Calculated properties

| formula | symmetry | system | method | remark | result | measured |
|---|---|---|---|---|---|---|
| tetragonal MgSc$_{2}$Ni | No. 123 | - | revTPSS | - | DOS within ~0.2 eV of E$_{F}$ 0.787 states/eV per atom; Fermi velocity averaged over the Fermi surface 3.963 10⁵ m/s | - |
| orthorhombic ZrIrSi | No. 62 | - | DFT (PBEsol) | - | Debye temperature derived from elastic moduli 436.2 K | - |
| monoclinic Co$_{4}$Cu$_{5}$Ni | No. 10 | +0.8% uniaxial strain along [100] | PET-OMat-S (machine-learned potential) | - | atomic volume 11 A^3/atom | - |
| cubic ordered RbTa$_{0.75}$Nb$_{0.25}$O$_{3}$ | No. 229 | - | SevenNet-0 (machine-learned potential) | - | speed of sound (longitudinal, polycrystalline) 6.849 km s⁻¹; transverse sound velocity v$_{t}$ of the polycrystalline aggregate 4.019 km s⁻¹; Debye temperature derived from elastic moduli 556.1 K | - |
| rhombohedral GaCoF$_{6}$ | No. 148 | at 10 GPa | hybrid DFT (HSE06) | - | magnetization M 0.5 μB per atom | - |
| CdOsF6 | R-3 | - | DFT (r2SCAN) | - | magnetization M 0.3 μB per atom | - |
| rhombohedral Ga$_{7}$P$_{6}$Sb | No. 160 | - | DFT (r2SCAN) | - | atomic volume 21 A^3/atom | - |
| Nb3VRh4 | I4/mmm | - | PBEsol+DMFT | - | calculated band gap 0.0 eV | - |
| RbGaHf2O6 | P4/mmm | +4.5% biaxial strain in the (110) plane | DFT (PBEsol) | doubtful | direction-averaged hole mass m$_{h}$ (harmonic mean) 1.952 m0 | - |
| RbLi2CrO4 | I-42m | spins alternating (101) planes | DFT (PBEsol) | - | density 3.440 g/cm³; average nearest-neighbor distance 1.927 angstrom | - |
| ZrNi6Ge6 | P6/mmm | - | DFT (PBEsol) | - | density 8.561 g/cm³; average nearest-neighbor distance 2.444 angstrom; lattice parameter along the a axis 5.045 angstrom; unit cell dimension c 7.738 angstrom; average of the 20 shortest interatomic distances from the Zr site 3.043 angstrom | - |
| hexagonal NbAuMg | No. 194 | - | DFT (r2SCAN) | - | heat of formation -0.1 eV atom⁻¹ | - |
| orthorhombic Mg$_{2}$CdSnSe$_{4}$ | No. 25 | - | DFT (PBEsol) | - | lowest zone-center optical phonon frequency (negative if imaginary) 49.53 cm^-1 | - |
| trirutile-type MgTa$_{2}$O$_{6}$ | - | -1.5% uniaxial strain along [110] | HSE06+BSE | - | E$_{b}$ (lowest direct exciton) 0.457 eV; refractive index n at 589 nm with electron-hole interaction 2.321 | unstrained MgTa2O6 (P42/mnm): refractive index 2.18 (along c, direct focusing in a polarizing microscope) |
| AsSeCl | P21/m | - | HSE06+D3(BJ) | - | photon energy at which the absorption coefficient reaches 10 μm⁻¹ 2.803 eV; spectral reflectance at 589 nm 29.56 %; n at 589 nm 3.381; extinction coefficient at 589 nm 0.088; n at 193 nm 1.174; extinction coefficient at 193 nm 2.622 | - |
| hexagonal Ti$_{4}$AlPbC$_{2}$ | No. 187 | - | LAK | - | heat of formation -0.6 eV atom⁻¹ | - |
| trigonal Pt$_{2}$In$_{3}$ | No. 164 | - | DFT (r2SCAN) | - | lattice parameter along the a axis 4.569 angstrom; unit cell dimension c 5.585 angstrom; density 12.08 g/cm³; average nearest-neighbor distance 2.737 angstrom; shortest Pt–neighbor distance in the first coordination shell 2.724 angstrom; longest center-to-vertex distance in the Pt coordination polyhedron 3.207 angstrom | a = 4.53, c = 5.51 Å (D5_13) |
| tetragonal U$_{2}$Pt$_{2}$Sn | No. 127 | - | DFT (LDA) | - | calculated band gap 0.0 eV | U2Pt2Sn (P42/mnm): band gap 0 eV (a metal, no gap) |
| rhombohedral Mg$_{2}$PdGaO$_{6}$ | No. 146 | - | SevenNet-l3i5 (machine-learned potential) | - | lowest zone-center optical phonon frequency (negative if imaginary) 166.4 cm^-1 | - |
| MgCd2ZnTe4 | R3m | -1.5% biaxial strain in the (0001) plane | DFT (r2SCAN) | - | lattice parameter along the a axis 4.469 angstrom; unit cell dimension c 90.33 angstrom; density 5.260 g/cm³; average nearest-neighbor distance 2.742 angstrom; shortest Cd–neighbor distance in the first coordination shell 2.795 angstrom; longest center-to-vertex distance in the Cd coordination polyhedron 2.829 angstrom | - |
| monoclinic ordered TiTa$_{0.5}$Nb$_{0.5}$Co$_{2}$Al$_{2}$ | No. 8 | +3% biaxial strain in the (001) plane | DFT (r2SCAN) | - | atomic volume 14 A^3/atom | - |
| K2O | P42/mnm | - | MACE-MPA-0 (machine-learned potential) | - | C$_{44}$ 11.56 GPa; VRH Poisson's ratio 0.313 | - |
| hexagonal PbZnSSe | No. 186 | on the lattice of HgZnSSe | PBE0 | - | calculated min. direct gap 1.844 eV | - |
| tetragonal Zr$_{5}$Te$_{4}$ | No. 87 | +1% uniaxial strain along [100] | DFT (r2SCAN) | - | atomic volume 26 A^3/atom | unstrained Zr5Te4 (I4/m): volume 24.74 Å³/atom (293 K, diffraction) |